Simulation summary

Hf2TiO6 [#71] | DFT (PBE) | mass density 8.871 g cm⁻³ | mean nearest-neighbour distance 2.135 Å | lattice parameter along the a axis 3.551 Å | lattice parameter b 5.000 Å | length of lattice vector c 10.56 Å | mean Ti-site bond distance (CN = 8) 2.132 Å
Y2Sc3InN6 [C2/m] | DFT (PBE) | harmonic mean of the directional hole effective masses 0.498 m_0 | isotropic shear modulus μ (Hill approximation) 114.9 GPa | VRH Young's modulus 282.5 GPa
TaNbC [#156], -1.5% biaxial strain in the (0001) plane | DFT-LDA | D(E) averaged from about 0.2 eV below to about 0.2 eV above E_F 0.308 states/eV per atom | strain energy 10.45 meV/atom | ⟨σ_∥⟩ (tension positive) -8.860 GPa
Pb3STe2 [#65] | PW91 | computed band gap 0.15 eV
In2Te5 [#87] | DFT (PBE) | harmonic mean of the directional hole effective masses 0.443 m_0
IrPt2PdSi4 [#6], +1% biaxial strain in the (001) plane | SevenNet-0 (machine-learned potential) | average volume per atom 15.3 Å³/atom
HfSe2, 2D slab, +0.5% biaxial strain in its plane | BLYP | conduction band minimum below the vacuum level 5.15 eV
LiCoPO4 [I-4] | DFT (PBE) | magnetic moment 0.43 μB/atom; vs lab value: LiCoPO4 (olivine, orthorhombic, Pnma): saturation moment per atom 0.5143 μB (along b, pulsed-field magnetization)
Hf2Si3C4Ge [#160] | rev-vdW-DF2 | D(E) averaged from about 0.2 eV below to about 0.2 eV above E_F 0.179 states/eV per atom
La2Se2HI [#25], +2% biaxial strain in the (100) plane, other dimensions held | DFT (PBEsol) | mean nearest-neighbour distance 2.696 Å | minimum first-shell distance around La 2.263 Å | maximum distance from La to its first-shell neighbors 2.403 Å
InGaAl2P4 [#8] | DFT-LDA | average volume per atom 21.1 Å³/atom
ZrSiSe [P4/nmm] | DFT (PBE) | compression modulus 78 GPa; vs lab value: bulk modulus 80 GPa (tetragonal P4/nmm, 298 K, Birch-Murnaghan fit, B0' = 16, high-pressure synchrotron XRD)